orthorhombic Ta2GeSe [Imm2] was studied in DFT (PBE), where its cell length a equals 3.434 Å, its cell length b equals 3.549 Å, its cell length c equals 11.64 Å, its density equals 12.02 g/cm3, its mean NN distance equals 2.626 Å and its average bond length from Ta to its 6 closest atoms equals 2.639 Å.
monoclinic YCI [C2/m] was studied in PBE+D3(BJ), where its cell length a equals 7.201 Å, its cell length b equals 3.857 Å, its cell length c equals 10.38 Å, its density equals 5.257 g/cm3, its mean NN distance equals 2.246 Å and its lattice angle β of the conventional cell equals 93.81 °. As measured, it has a = 7.217, b = 3.881, c = 10.435 Å (layered monoclinic C2/m, 300 K, x-ray powder diffraction, on the paper's own axes).